Computed values

At the GGA-PBE level, In4P2AsSb (Pmm2) shows a volume of 29.6 Å³/atom. At the GGA-PBEsol level, Mo5N8W3 (P-6m2) shows a volume of 9.9 Å³/atom. At the DFT-LDA level, NaCl-type SbSn shows a volume of 27.6 Å³/atom. In the lab, it shows a volume of 28.79 Å³/atom (diffraction). According to GGA-PBE, AlAs2Ga5P4 (P3m1) (+0.8% uniaxial strain parallel to [11-20]) has a volume of 22.2 Å³/atom.